## cubic Pd2Si in No. 225
WC results
computed band gap: 0.00 eV
lab value: Pd2Si (P-62m): band gap = 0 eV (a metal, no gap)

## cubic CoTi in No. 221, pressure: 6 GPa
PBEsol results
density of states N(E) averaged over approximately E_F ± 0.2 eV: 1.348 states/eV per atom

## cubic V3Al in No. 223
PBEsol results
density of states N(E) averaged over approximately E_F ± 0.2 eV: 1.937 states/eV per atom

## Ge2In2S5, two-dimensional (2D) nanosheet
HSE06 results
valence band maximum below the vacuum level: 6.18 eV

## hexagonal EuFe2Ga9 in No. 191
PBE+U results
magnetization M: 0.58 μB/atom

## tetragonal Pb2CoN2 in No. 139
TPSS results
remark: not the ground state
density of states N(E) averaged over approximately E_F ± 0.2 eV: 0.540 states/eV per atom
DOS spin polarization near E_F: -24.00 %
largest local spin magnetic moment μ_spin: 1.802 μB

## AlSc2N3 in I4/mmm
PET-MAD-S 1.6 (machine-learned potential) results
volume: 10.4 Å³/atom

## monoclinic ordered Si0.5Sn0.5 in No. 8, +1% (010) biaxial strain
PBE results
density of states N(E) averaged over approximately E_F ± 0.2 eV: 0.062 states/eV per atom
E_strained − E_unstrained: 2.006 meV/atom
⟨σ_∥⟩ (tension positive): 1.087 GPa

## L10-ordered PtFe, -4.5% (110) biaxial strain
PBEsol results
remark: not the ground state
strain perpendicular to the (110) plane: 5.181 %

## MoReS2Te2 in Imm2, +3% biaxial strain in the (001) plane
PBE results
longest S bond length in the first coordination shell: 2.358 Å
strain perpendicular to the (001) plane: -4.296 %

## orthorhombic ordered Ta1.5Nb0.5O5 in No. 25, +2% (100) biaxial strain, out-of-plane dimension fixed
PBEsol results
conduction-band effective mass: 0.55 m_e

## In2BiF in P4/nmm
SevenNet-l3i5 (machine-learned potential) results
volume: 27.6 Å³/atom

## orthorhombic CuSn4 in No. 68, uniaxially strained by -2% along [010]
CHGNet 0.3.0 (machine-learned potential) results
volume: 24.6 Å³/atom

## NbZrS2Te2 in P-6m2
LDA results
volume: 21.9 Å³/atom

## Ni2PClBr2, two-dimensional (2D) nanosheet, uniaxial strain ε_yy = +1.5%, y in-plane and ⊥ shortest lattice vector
PBEsol results
computed band gap: 0.00 eV

## NbO in Pm-3m, -2% biaxial strain in the (001) plane
PBEsol results
remark: without LO-TO splitting
ω_max(Γ): 587 1/cm

## trigonal Mo3Ru6Ni in No. 156
PBEsol results
unit-cell edge length a: 2.713 Å
lattice constant c: 21.53 Å
density: 11.53 g/cm^3
average nearest-neighbor distance: 2.616 Å
distance from ruthenium to the closest atom in its first coordination shell: 2.536 Å
longest Ru bond length in the first coordination shell: 2.728 Å

## orthorhombic Ti3MoCo2 in No. 42, uniaxially strained by +2% along [100]
PBE results
volume: 14.5 Å³/atom

## Li3AgCl3Br in I4mm, +2% uniaxial strain along [110]
PBE results
remark: without LO-TO splitting
ω_max(Γ): 280 1/cm

## hexagonal MnS in No. 186, pressure: 2 GPa
PBE results
remark: doubtful
volume: 13.1 Å³/atom
lab value: MnS (F-43m) at ambient pressure: volume = 21.95 Å³/atom (diffraction)

## cubic TlI in No. 225
HSE06@PBE results
computed band gap: 2.74 eV
lab value: TlI (Cmcm): band gap = 2.79 eV

## Al8C4S3O in R3m
optB86b-vdW results
computed band gap: 0.40 eV

## tetragonal Cu5FBr4 in No. 139
GFN1-xTB (tight binding) results
elastic stiffness constant C33: 112.8 GPa
elastic stiffness constant C44: 1.98 GPa
Voigt-Reuss-Hill Poisson ratio ν_VRH: 0.441

## Al6WO12 in R-3
PBEsol results
remark: doubtful
conduction-band effective mass: 6.11 m_e